Computed values

1. D019 YAl3: DFT (PBEsol) cell parameter a 6.244 angstrom, c-axis length 4.548 angstrom [expt.: a = 6.276, c = 4.582 Å]
2. trirutile MgTa2O6: r²SCAN+D4 cell parameter a 4.714 angstrom, c-axis length 9.179 angstrom [expt.: a = 4.719, c = 9.2 Å (diffraction)]